Simulation summary

CuFe₃Sb₄Te₄ (space group Pm, no. 6) by HSE06 (remark: not the ground state) -> net magnetization 0.75 Bohr magnetons per atom
Co₄CuRhTi₂ (space group P4/mmm, no. 123), periodic 1/1 multilayer by LDA -> net magnetization 0.00 Bohr magnetons per atom
AgAuTi₂ (space group P2/m, no. 10), periodic 4/4 multilayer by HSE06 -> net magnetization 0.72 Bohr magnetons per atom
Ti2GaZn3 (space group R-3m) by HSE06 -> net magnetization 0.44 Bohr magnetons per atom
BaCuO₃Sr (space group Pmmm, no. 47), periodic 1/1 multilayer by HSE06 (remark: doubtful) -> net magnetization 0.04 Bohr magnetons per atom
CoTi (space group Pm3̄m, no. 221) by mTASK -> net magnetization 0.42 Bohr magnetons per atom
CoFe₂Ge (space group F4̄3m, no. 216) by r²SCAN -> net magnetization 1.48 Bohr magnetons per atom [lab value: saturation moment per atom 1.35 μB (polycrystal, 5 K, SQUID magnetometry at 5 T)]
CsGdSeS (space group P2/m), 1 + 1 superlattice by PBEsol+SOC -> net magnetization 1.74 Bohr magnetons per atom
Ce2CuAgO2S2 (space group P-4m2), 1 + 1 superlattice by HSE06 -> net magnetization 0.25 Bohr magnetons per atom
Co₂MnSn (space group P4/mmm, no. 123) by r²SCAN -> net magnetization 1.29 Bohr magnetons per atom [lab value: Co2MnSn (Fm-3m): saturation moment per atom 1.27 μB]
B₄Co₃Ir₃Sc₂ (space group P6/mmm, no. 191), periodic 1/1 multilayer by LDA (VWN) -> net magnetization 0.00 Bohr magnetons per atom
CoCuF₄ (space group Cmmm, no. 65), periodic 1/1 multilayer by PBEsol -> net magnetization 0.67 Bohr magnetons per atom
LiSmTe₂ (space group R3̄m, no. 166) by PBEsol -> net magnetization 1.27 Bohr magnetons per atom
FeMnNi₄Si₂ (space group P4/mmm, no. 123) by mBEEF -> net magnetization 1.03 Bohr magnetons per atom
Ta2RhAuCo2Cd2 (space group P-4m2), 1 + 1 superlattice by r²SCAN -> net magnetization 0.29 Bohr magnetons per atom
B₂C₂Co₄DyLa (space group Amm2, no. 38), periodic 1/1 multilayer by HSE06 (remark: not the ground state) -> net magnetization 0.52 Bohr magnetons per atom
Cu₄LaMg₂Sm (space group P6̄m2, no. 187), periodic 1/1 multilayer by PBEsol -> net magnetization 0.76 Bohr magnetons per atom
MnRu₂Sb (space group P4/mmm, no. 123) by r²SCAN -> net magnetization 0.99 Bohr magnetons per atom
CoNiFeCu (space group Pmn21), 2 + 2 superlattice by LDA -> net magnetization 1.15 Bohr magnetons per atom
AuCaCoGe₂ (space group I4̄m2, no. 119) by HSEsol -> net magnetization 0.39 Bohr magnetons per atom
Co₂Fe₄MnNi (space group Pmmm, no. 47), periodic 1/1 multilayer by LDA (remark: doubtful) -> net magnetization 0.75 Bohr magnetons per atom
Fe₂NbPt (space group P4/mmm, no. 123) by MGGAC -> net magnetization 0.72 Bohr magnetons per atom
CoMn₂RhZn₄ (space group P4/mmm, no. 123), periodic 1/1 multilayer by PBEsol -> net magnetization 1.03 Bohr magnetons per atom
C15 Mn₂Zr (space group Fd3̄m, no. 227) by PBEsol -> net magnetization 0.46 Bohr magnetons per atom
Fe₂Ge₃Mn₄Pb₃ (space group Pmma, no. 51), periodic 2/2 multilayer by PBEsol -> net magnetization 0.94 Bohr magnetons per atom
CGdRh₃ (space group Pm3̄m, no. 221) by HSE06 -> net magnetization 1.40 Bohr magnetons per atom [lab value: saturation moment per atom 1.368 μB (cubic perovskite, ceramic, 2 K, isothermal magnetisation)]
Co₂Ir₃Zn₃ (space group Pmmm, no. 47), periodic 1/1 multilayer by AM05 -> net magnetization 0.43 Bohr magnetons per atom
Er₂GaIr₃ (space group R3̄m, no. 166) by r2SCAN+SOC -> net magnetization 0.97 Bohr magnetons per atom
FeHf₄Ir₂Mn (space group P4/mmm, no. 123), periodic 1/1 multilayer by LAK -> net magnetization 0.11 Bohr magnetons per atom
Co2Pt (space group Pnma) by PBEsol -> net magnetization 1.27 Bohr magnetons per atom
Co₂CuTi (space group P4/mmm, no. 123) by r²SCAN (remark: doubtful) -> net magnetization 0.23 Bohr magnetons per atom
CuGdSi (space group P6₃/mmc, no. 194) by SOGGA -> net magnetization 2.36 Bohr magnetons per atom [lab value: CuGdSi (AlB2 type, P6/mmm): saturation moment per atom 2.3 μB]